DFT results

With DFT (PBEsol), we obtain for orthorhombic N8 Si6 Sr1 (#44) (-4.5% uniaxial strain along [001]) a mean atomic volume of 11.4 Å^3/atom. Experiment gives unstrained N8 Si6 Sr1 (Imm2) a volume of 11.64 Å³/atom (diffraction).